First-principles data

GePb4C [P3m1]
functional: LAK
E_form: 0.52 eV/atom

Fe3Pt2Ni3 [P4mm]
functional: rev-vdW-DF2
E_form: -0.12 eV/atom

tetragonal InPS4 [#82]
functional: r2SCAN meta-GGA
E_form: -0.51 eV/atom

orthorhombic Ge7S2Se5 [#71]
functional: AM05
remark: doubtful: it includes the strain energy of another functional's geometry
E_form: -0.19 eV/atom

trigonal ordered Sn0.5Si0.5C [#164]
functional: DFT-LDA
remark: doubtful: it includes the strain energy of another functional's geometry
E_form: 0.85 eV/atom

rhombohedral HfTi3NbN5 [#160]
functional: GGA-PBE
E_form: -1.58 eV/atom

tetragonal Cs2RbCl3 [#139]
functional: GGA-PBEsol
E_form: -2.21 eV/atom

tetragonal YSc4InN6 [#99]
functional: GGA-PBEsol
E_form: -1.64 eV/atom

trigonal SbGaP2 [#156]
functional: PBE+D3
remark: doubtful: it includes the strain energy of another functional's geometry
E_form: 0.00 eV/atom

rhombohedral CdZnAsBr [#160]
functional: DFT-LDA
remark: doubtful: it includes the strain energy of another functional's geometry
E_form: -0.29 eV/atom

trigonal Ce2YScO6 [#156]
functional: SevenNet-0 (machine-learned potential)
E_form: -3.37 eV/atom

CoAs [P63/mmc]
functional: MACE-MPA-0 (machine-learned potential)
E_form: -0.26 eV/atom
observed: CoAs (Pnma): formation enthalpy = -40.6 kJ/mol (298.15 K)

orthorhombic Hf2NbVSi4 [#47]
functional: DFT-LDA
remark: doubtful: it includes the strain energy of another functional's geometry
E_form: -0.39 eV/atom

rhombohedral Sc4C2Ge [#160]
functional: rev-vdW-DF2
E_form: -0.29 eV/atom

monoclinic germanium carbide [#8]
functional: MACE-MPA-0 (machine-learned potential)
E_form: 0.67 eV/atom

rhombohedral potassium tantalum oxide [#160]
functional: GGA-PBE
E_form: -2.66 eV/atom
observed: KTaO3 (perovskite, Pm-3m): formation enthalpy = -1408 kJ/mol (powder, calorimetry)

trigonal CSi11 [#156]
functional: GGA-PBEsol
E_form: 0.18 eV/atom

B2 TiAu
functional: AM05
E_form: -0.32 eV/atom

BaSc2NbO6 [R32]
functional: GGA-PBE
E_form: -2.84 eV/atom

trigonal ordered Ta0.25Nb0.75Se2 [#156]
functional: PBE+D3(BJ)
E_form: -0.85 eV/atom

tetragonal PrFe4Ga8 [#139]
functional: GGA-PBE
E_form: -0.27 eV/atom

orthorhombic RbSmMnS3 [#63]
functional: GGA-PBE
E_form: -1.69 eV/atom

hexagonal Li2Ni12As7 [#174]
functional: GGA-PBE
E_form: -0.36 eV/atom

tetragonal NiCuAl2 [#123]
functional: r2SCAN meta-GGA
remark: doubtful: it includes the strain energy of another functional's geometry
E_form: -0.48 eV/atom